First-principles data

Calculations on thallium bismuth diselenide (R-3m) with r2SCAN yield a V/N of 30.2 Å³/atom.

Calculations on monoclinic wolframite scandium orthoniobate ((001)-plane biaxial strain: +2%, cell clamped out of plane) with rSCAN yield an electron effective mass m* of 1.66 m_0.

With PW91, we obtain for Sc2BiO4I (P4/mmm) a theoretical smallest direct gap of 2.166 eV.

With PBEsol, we obtain for NaMnAs (P4/nmm) an a-axis lattice constant of 4.029 Å, a c of 7.026 Å, a crystallographic density D_x of 4.451 g/cm³, an average distance from each atom to its closest neighbor of 2.664 Å, a shortest Na nearest-neighbour distance of 3.033 Å and a first-shell Na bond distance (max.) of 3.512 Å. In experiments on it, a = 4.206, c = 7.077 Å (neutron powder diffraction) and the density is 4.09 g/cm³ (Cu2Sb type, measured density).

With HSEsol, we obtain for an atomically thin sheet of Al2PbGeI2 a theoretical band-gap energy of 0.00 eV.

Calculations on AlTaN2O (C2/m) (ε_biax = +2.4% in the (001) plane) with PBEsol yield a first-shell O bond distance (max.) of 1.997 Å and an ε_zz (z normal to the (001) plane) of -1.062 %.

Calculations on an atomically thin sheet of ordered HfSe0.75S1.25 (in-plane ε_xx = ε_yy = +2.4%) with SevenNet-0 (machine-learned potential) yield a strain energy of 10.47 meV per atom and an average in-plane stress (tensile positive) of 1.718 N/m.

Calculations on diamond cubic elemental silicon with GW (G₀W₀@LDA) yield a theoretical smallest direct gap of 3.179 eV. Measurements on it find a smallest direct gap of 3.4 eV (298 K, at Γ).

Calculations on Sc2AlGa3N6 (P2/m) with r2SCAN yield a crystallographic density D_x of 5.685 g/cm³, an average distance from each atom to its closest neighbor of 2.123 Å, an a-axis lattice constant of 5.247 Å, a lattice constant b of 3.056 Å, a c of 7.470 Å and a conventional unit-cell parameter β of 90.22 deg.

Calculations on In4BSc3N8 (P3m1) with revTPSS yield a formation enthalpy of -0.44 eV atom⁻¹.

With PBEsol, we obtain for rock-salt yttrium monoselenide (Fm-3m) ((001)-plane biaxial strain: -3%, cell clamped out of plane) a min. optical phonon freq. at Γ (imag. as negative) of 209.1 1/cm.

With PBEsol, we obtain for Cs3Bi2 (C2/c) (+1% [100] uniaxial strain) an a-axis lattice constant of 10.01 Å, a lattice constant b of 10.29 Å, a c of 10.00 Å, a crystallographic density D_x of 5.446 g/cm³, an average distance from each atom to its closest neighbor of 3.501 Å and a shortest Bi nearest-neighbour distance of 2.940 Å. In the lab, Cs3Bi2 (C2/c) shows a = 10.078, b = 10.321, c = 10.145 Å (on the paper's own axes).

With SevenNet-0 (machine-learned potential), we obtain for Li2PbO2 (C2/c) a formation enthalpy of -1.45 eV atom⁻¹.

Calculations on HfZr2GeO8 (P-4m2) (at 16 GPa) with HSE06@PBE yield a theoretical smallest direct gap of 2.812 eV.

Calculations on PbSnSe2 (R-3m) (+3.6% [11-20] uniaxial strain) with PBEsol yield a V/N of 28.1 Å³/atom.

Calculations on YTaSe2Te2 (P-6m2) with r2SCAN yield a D(E) averaged from about 0.4 eV below to about 0.4 eV above E_F of 0.778 states/eV per atom.